{"formula": "cubic SrGeO3", "sg": "Pm-3m", "experiment": "bulk modulus = 194 GPa (powder X-ray diffraction in a diamond anvil cell)", "xc": "r2SCAN", "bulk modulus B0 [GPa]": 193}
{"formula": "orthorhombic K2Ag2SnS4", "sg": "Fddd", "xc": "r2SCAN+rVV10", "formation energy from the elements [eV per atom]": -0.78}
{"formula": "BaPtH6", "sg": "R-3m", "xc": "HSE06", "calculated E_gap [eV]": 3.93}
{"formula": "Li3AlSe3", "sg": "Cm", "xc": "HSE06", "average volume per atom [Å^3/atom]": 21.5}
{"formula": "orthorhombic Na5TlS4", "sg": "Pmn21", "xc": "an optimally tuned hybrid with spin-orbit coupling", "calculated E_gap [eV]": 3.47}
{"formula": "orthorhombic WOF3", "sg": "Immm", "xc": "r2SCAN+rVV10", "maximum on-site magnetic moment [μ_B]": 0.28, "Js [T]": 0.12, "abs(P(EF)) [%]": 65, "E(lowest non-FM order) − E(FM) [meV per magnetic atom]": 8}
{"formula": "hexagonal KZnAs", "sg": "P-6m2", "xc": "r2SCAN", "bulk modulus B0 [GPa]": 36}
{"formula": "double perovskite Ba2MnMoO6", "xc": "r2SCAN", "magnetic moment [Bohr magnetons per atom]": 0.00}
{"formula": "hexagonal CsCoFeO4", "sg": "P63", "xc": "r2SCAN+U", "formation energy from the elements [eV per atom]": -1.43}
{"formula": "monoclinic Na2TiO3", "sg": "C2/c", "xc": "HSE06", "calculated E_gap [eV]": 5.47}
{"formula": "Sc2IrHg", "sg": "Fm-3m", "xc": "PBE", "formation energy from the elements [eV per atom]": -0.65}
{"formula": "orthorhombic Re2Co2BeSi", "sg": "Cmcm", "xc": "r2SCAN", "average volume per atom [Å^3/atom]": 11.0}
{"formula": "monoclinic Ca3Sn5", "sg": "P21/m", "xc": "r2SCAN", "calculated E_gap [eV]": 0.00}
{"formula": "orthorhombic Fe2NI", "sg": "Pna21", "xc": "r2SCAN+rVV10", "calculated smallest direct band-gap energy Eg,dir [eV]": 0.44}
{"formula": "orthorhombic CaHfO3", "sg": "Pnma", "xc": "PBE", "average volume per atom [Å^3/atom]": 13.0}
{"formula": "rhombohedral LuOBr", "sg": "R-3m", "xc": "r2SCAN+rVV10", "volumetric mass density [g/cm3]": 7.65, "formation energy ΔEcp relative to the most competing phases [meV atom⁻¹]": -83, "E_coh [eV per atom]": 6.17}
{"formula": "monoclinic NaLiSr2F6", "sg": "P21/c", "xc": "r2SCAN", "formation energy from the elements [eV per atom]": -3.71}
{"formula": "double perovskite Pr2NiMnO6", "experiment": "saturation moment per atom = 0.548 μB (polycrystal, 5 K, magnetisation to 5 T)", "xc": "r2SCAN", "remark": "4f moments left out", "magnetic moment [Bohr magnetons per atom]": 0.50}
{"formula": "Cu4TiS4", "sg": "I-42m", "xc": "r2SCAN", "shear modulus G [GPa]": 30, "E-modulus [GPa]": 79}
{"formula": "triclinic Cs3MnO3", "sg": "P-1", "xc": "r2SCAN", "volumetric mass density [g/cm3]": 5.05, "formation energy ΔEcp relative to the most competing phases [meV atom⁻¹]": -20, "E_coh [eV per atom]": 3.62}
{"formula": "rhombohedral KAl(CO3)2", "sg": "R-3c", "xc": "r2SCAN", "magnetic moment [Bohr magnetons per atom]": 0.00}
{"formula": "CrCoP", "sg": "Pnma", "xc": "PBE", "formation energy from the elements [eV per atom]": -0.59}
{"formula": "tetragonal NaMn2SbTe", "sg": "I41md", "xc": "r2SCAN", "formation energy from the elements [eV per atom]": -0.53}
{"formula": "PHF2", "sg": "Pnma", "xc": "HSE06", "calculated E_gap [eV]": 4.75}
{"formula": "triclinic LiCaC2N", "sg": "P1", "xc": "r2SCAN", "formation energy from the elements [eV per atom]": -0.48}
{"formula": "monoclinic NaSbSe2", "sg": "P21/c", "xc": "r2SCAN", "average volume per atom [Å^3/atom]": 27.2}
{"formula": "orthorhombic Ba2Cu2O5", "sg": "Pbam", "xc": "r2SCAN", "average volume per atom [Å^3/atom]": 13.9}
{"formula": "tetragonal Be2SiC2", "sg": "P42/nmc", "xc": "PBE", "volumetric mass density [g/cm3]": 2.81, "E_coh [eV per atom]": 5.59}
{"formula": "rhombohedral Zn2Mo3O8", "sg": "R-3m", "experiment": "Zn2Mo3O8 (P63mc): volume = 11.03 Å³/atom (293 K, diffraction)", "xc": "r2SCAN+U", "average volume per atom [Å^3/atom]": 12.1}
{"formula": "tetragonal Mn4N3", "sg": "P4/mmm", "xc": "r2SCAN", "average volume per atom [Å^3/atom]": 10.2}
{"formula": "orthorhombic KLiWCl6", "sg": "Pmmm", "xc": "r2SCAN+rVV10", "calculated E_gap [eV]": 0.52}
{"formula": "simple cubic Sn", "xc": "r2SCAN", "magnetic moment [Bohr magnetons per atom]": 0.00}